orthorhombic NaLaZr$_2$O$_6$ (space group Imm2), point defect Br$_{\mathrm{O}}$ (site 2 of 3), 1 in 18
functional: MACE-MPA-0 (machine-learned potential)
energy of substitution: 3.64 eV

rhombohedral InSe
functional: DFT (PBE)
remark: doubtful: the gap is so narrow that the bands may be inverted
electron effective mass m*: 0.06 m_e
lab value: electron mass 0.081 m_e (layered, along c, cyclotron resonance)

SiSe2 (space group Ibam), neutral F interstitial, 36-atom cell, Se-rich
functional: SevenNet-l3i5+D3(BJ) (machine-learned potential)
formation enthalpy: -2.28 eV

WC-type HfN
functional: MS2
electronic density of states near the Fermi level (within about 0.4 eV): 0.618 states/eV per atom

hexagonal InN
functional: DFT (PBE)
lattice parameter a: 3.581 Å
cell parameter along the c axis: 5.788 Å
density ρ: 6.657 g/cm3
average nearest-neighbor distance ⟨d$_{NN}$⟩: 2.183 Å
separation of the closest pair of atoms: 2.183 Å
lab value: a = 3.545, c = 5.703 Å (wurtzite, 298 K), density 6.81 g/cm³ (298 K)

monoclinic Cu$_2$In$_2$SeS$_3$ (space group C2)
functional: DFT (PBEsol)
lattice parameter a: 12.47 Å
b-axis lattice constant: 5.553 Å
cell parameter along the c axis: 5.552 Å

tetragonal GeSi$_5$ (space group I$\bar{4}$m2)
functional: DFT (PBEsol)
mean atomic volume: 20.5 A^3/atom

wulfenite (PbMoO4) (space group I41/a), (001) surface, 15.4 Å film
functional: RPBE
ionization potential: 6.95 eV